Crystal, Space group, System, Theory, Remark, Result, observed
ScYO3, "R3c, rhombohedral", -2.25% [0001] uniaxial strain, mBJ, -, hole conductivity effective mass (directional harmonic mean) 1.855 m₀, -
simple cubic Ge, -, -, TPSS, -, bulk modulus B0 87 GPa, "Ge (diamond cubic, Fd-3m): bulk modulus = 77 GPa"
Sr3ZrTi2O9, "P-3m1, trigonal", +0.75% biaxial strain parallel to (11-20), PET-OMAD-S (machine-learned potential), -, atomic volume 12.6 Å³/atom, -
RuCoNi2, "F-43m, cubic", fixed FeCoNi2 cell, PBE, -, DOS within ~0.2 eV of EF 1.438 states/eV per atom; ⟨vF⟩ 1.834 10⁵ m/s; electron spin polarization in an energy window around EF 5.16 %; maximum spin magnetic moment on a single atom 1.687 μB, -
Sr2MnCoO6, "P4/mmm, tetragonal", -, PBE, -, DOS within ~0.2 eV of EF 0.538 states/eV per atom; electron spin polarization in an energy window around EF 9.51 %; maximum spin magnetic moment on a single atom 2.370 μB, -
In2GaSb3, "P3m1, trigonal", -, PBE+D3, -, E_f -0.14 eV per atom, -
HfTi3O8, "C222, orthorhombic", "uniaxial strain ∥ [100]: +2.25%, transverse dimensions constant", GFN1-xTB (tight binding), -, calculated minimum direct band gap 1.621 eV, -
Ba4PbTi5O15, "P4/mmm, tetragonal", -1% [110] uniaxial strain, MACE-MPA-0 (machine-learned potential), -, atomic volume 12.9 Å³/atom, -
gray antimony (Sb), -, -, PBE, -, a-axis lattice constant 4.378 angstrom; crystal density 6.333 g/cc; mean nearest-neighbour distance 2.951 angstrom, "a = 4.307, c = 11.273 Å (trigonal), density = 6.69 g/cm³ (hexagonal, 293 K)"
TlInS2, "R-3m, rhombohedral", -, GLLB-SC, -, calculated minimum direct band gap 2.013 eV, "TlInS2 (layered, C2/c): smallest direct gap = 2.58 eV (10 K, absorption and reflection spectroscopy)"
B1 ScS, -, -, PBEsol, -, crystal density 3.738 g/cc; mean nearest-neighbour distance 2.577 angstrom; a-axis lattice constant 5.153 angstrom; mean bond length between the Sc site and its 6 nearest neighbours 2.577 angstrom, "density = 3.66 g/cm³ (NaCl type, 298 K), a = 5.19 Å (NaCl type, 298 K)"
NaMgP, "P6_3mc, hexagonal", -, PBEsol, -, calculated band-gap energy 0.83 eV, -
Co2NiPtGe2Si2, "Pmm2, orthorhombic", -, MACE-MPA-0 (machine-learned potential), doubtful, atomic volume 13.1 Å³/atom, -
Fe3Mn6GeSi2, "P-3m1, trigonal", -, AM05, -, DOS within ~0.4 eV of EF 1.030 states/eV per atom; electron spin polarization in an energy window around EF 9.15 %; maximum spin magnetic moment on a single atom 2.064 μB, -
W2S3Se, "P2_1/m, monoclinic", -, PBE+D3(BJ), -, atomic volume 18.0 Å³/atom, -
FeGa2S4, -, "sheet, +0.75% biaxial strain in its plane", MACE-MPA-0 (machine-learned potential), -, E_strain 0.723 meV per atom; avg. in-plane σ2D (tension > 0) 1.007 N/m, -
Hf3Zr2TiN6, "C2/m, monoclinic", +3.6% [001] uniaxial strain, PBEsol, -, DOS within ~0.4 eV of EF 0.327 states/eV per atom; E_strain 15.09 meV per atom; σ_uniaxial (tensile > 0) 12.42 GPa, -
cubic CaZrO3, Pm-3m, at 4.5 GPa, LDA, -, average electron effective mass 0.48 m₀, -
Sr2ZrRuO6, "P4/mmm, tetragonal", -, PBE, -, net spin moment 0.21 μB per atom, -
BaCa2F6, P-3m1, +1.6% biaxial strain in the (0001) plane, HSE06@PBE, -, calculated band-gap energy 8.77 eV, -
AlScTa2O8, "P2, monoclinic", +3% [001] uniaxial strain, SevenNet-l3i5 (machine-learned potential), -, atomic volume 11.3 Å³/atom, -
ScAlN2, R-3m, -, rev-vdW-DF2, -, atomic volume 9.9 Å³/atom, -
Pb2NbZrO6, Fm-3m, +1.5% uniaxial strain along [110], optB86b-vdW, -, DOS within ~0.2 eV of EF 0.391 states/eV per atom, -
HfVO4, "P-4m2, tetragonal", -, PBE, -, maximum spin magnetic moment on a single atom 1.216 μB, -
CoPdSi2, P21, "+3% biaxial strain in the (100) plane, other dimensions held", PBE, -, DOS within ~0.2 eV of EF 0.462 states/eV per atom; E_strain 25.59 meV per atom; mean in-plane normal stress in the tension-positive convention 9.639 GPa, -
PbSnO2, -, "sheet, isotropic in-plane strain of +4%", PBE0@PBE, doubtful, E_vac − E_VBM 6.44 eV, -
NaAgO, "I4/mmm, tetragonal", +2% [001] uniaxial strain, PBE, -, atomic volume 18.1 Å³/atom, unstrained NaAgO (I4/mmm): volume = 17.43 Å³/atom (diffraction)
rock-salt NaBr, Fm-3m, -, PBEsol, -, atomic volume 26.0 Å³/atom, volume = 26.64 Å³/atom (diffraction)
GaAl2N3, Cm, +0.5% biaxial strain in the (001) plane, PBE, -, atomic volume 11.1 Å³/atom, -
Eu2LaPd4Zn4, "Immm, orthorhombic", -, PBE+U, -, net spin moment 1.30 μB per atom, -
CuAl2, P-3m1, -, PBE, -, atomic volume 14.7 Å³/atom, CuAl2 (I4/mcm): volume = 14.96 Å³/atom (diffraction)
ilmenite-type MgSnO3, R-3, -, revPBE, -, atomic volume 12.2 Å³/atom, -